crystal  symmetry  system  functional  formation energy [eV/atom]  lab value
TiVO<sub>2</sub>  R-3m, rhombohedral  NM calculation  r2SCAN  -2.08  -
TlNi<sub>2</sub>SbTe<sub>2</sub>  P6<sub>3</sub>/mmc, hexagonal  -  r2SCAN  -0.26  -
CaCr<sub>3</sub>O<sub>4</sub>  Pm-3n, cubic  -  r2SCAN  -2.29  -
SrOs<sub>2</sub>O<sub>6</sub>  Pmma, orthorhombic  -  r2SCAN  -1.61  -
LuBrF<sub>2</sub>  Cmcm, orthorhombic  -  HSE06+D3  -3.50  -
HfVW  P3m1, trigonal  -  PBE  -0.08  -
LiOsO<sub>3</sub>  Pnna, orthorhombic  -  r2SCAN  -1.50  -
KCoPO<sub>4</sub>·H<sub>2</sub>O  Pc, monoclinic  -  r²SCAN+U  -1.91  -
LiLa2RuO6  P21/c  -  PBEsol  -2.52  -
Ba<sub>2</sub>WCu<sub>2</sub>P<sub>4</sub>  P4<sub>2</sub>/nnm, tetragonal  -  r2SCAN  -0.80  -
CaSO<sub>4</sub>  R3m, rhombohedral  -  r2SCAN  -2.27  CaSO4 (anhydrite, Cmcm): formation enthalpy = -342.4 kcal/mol (298 K)
CaGa<sub>2</sub>O(BO<sub>3</sub>)<sub>2</sub>  R32, rhombohedral  -  HSE06  -2.45  -
ordered SrZnSb<sub>1.5</sub>As<sub>0.5</sub>  I4mm, tetragonal  -  r²SCAN+rVV10  -0.73  -
NaBF<sub>4</sub>  P-4, tetragonal  -  r2SCAN  -3.14  NaBF4 (Cmcm): formation enthalpy = -1844.7 kJ/mol, or -3.1865 eV/atom (298 K)
PbGd<sub>4</sub>O<sub>4</sub>Br  P4<sub>2</sub>/mmc, tetragonal  -  r²SCAN+rVV10  -2.98  -
Li<sub>2</sub>TiO<sub>3</sub>  Cc, monoclinic  -  PBE  -2.60  Li2TiO3 (C2/c): formation enthalpy = -1671 kJ/mol (298.15 K, National Bureau of Standards selected value)
K<sub>2</sub>TlScF<sub>6</sub>  F-43m, cubic  -  r²SCAN0  -3.38  -
Mn2FeSi  Cmcm  -  r2SCAN  -0.22  -
FeScF6  R-3  -  r²SCAN+U  -3.45  -
TlPt2Se3  P-3m1  -  HSE06  -0.56  -
Rb<sub>2</sub>Sr<sub>2</sub>Te<sub>2</sub>O<sub>9</sub>  P-3m1, trigonal  -  r²SCANh  -1.90  -
ScTi<sub>3</sub>S<sub>6</sub>  P1, triclinic  -  r2SCAN  -1.75  -
Li<sub>3</sub>Sc<sub>3</sub>Te<sub>2</sub>O<sub>12</sub>  P1, triclinic  -  r²SCAN+rVV10  -2.51  -
KY2NiO5  Pnma  -  r²SCAN+U  -2.73  -
rhombohedral Cu2KNaPt5  R-3m  -  r2SCAN  -0.26  -
Zr<sub>2</sub>Si  I4/mcm, tetragonal  -  r2SCAN  -0.83  formation enthalpy = -210 kJ/mol, or -0.724 eV/atom (298 K)
LiY<sub>2</sub>CuGe<sub>2</sub>  Pmmn, orthorhombic  -  r2SCAN  -0.77  -
ordered Rh<sub>4</sub>Hg<sub>1.5</sub>Zn<sub>1.5</sub>Sn  Pm-3m, cubic  -  r2SCAN  -0.25  -
K<sub>4</sub>(CO<sub>3</sub>)(O<sub>2</sub>)  P-1, triclinic  -  PBEsol  -1.51  -
Hf<sub>2</sub>W<sub>2</sub>SiH<sub>5</sub>  P4/nmm, tetragonal  -  r2SCAN  -0.32  -
LiAu<sub>2</sub>Sn  P6<sub>3</sub>/mmc, hexagonal  -  r2SCAN  -0.35  -
TaMnB4  P6/mmm  -  r2SCAN  -0.52  -